First-principles data

MACE-MPA-0+D3(BJ) (machine-learned potential) predicts that LuLaO3 (P-3m1, #164) has an average volume per atom of 14.2 Å^3/atom.
HSE06@PBE gives Al2Se3 (R-3c, #167) (constrained to the Al2S3 lattice) a calculated Eg of 2.33 eV. When unstrained Al2Se3 (wurtzite, P63mc) is measured, the band gap is 3.1 eV (298 K).
DFT-PBEsol gives Ni3PdGe2Si2 (Pm, #6) (at a pressure of 5 GPa) an average volume per atom of 12.8 Å^3/atom.
PBEsol+D3 gives wurtzite-derived MgGeN2 (under biaxial strain of -2.25% in the (001) plane) a calculated smallest valence-to-conduction band gap at the same k-point of 2.859 eV. Measurements on MgGeN2 (Pna21) find a band gap of 4.28 eV (film, optical transmittance).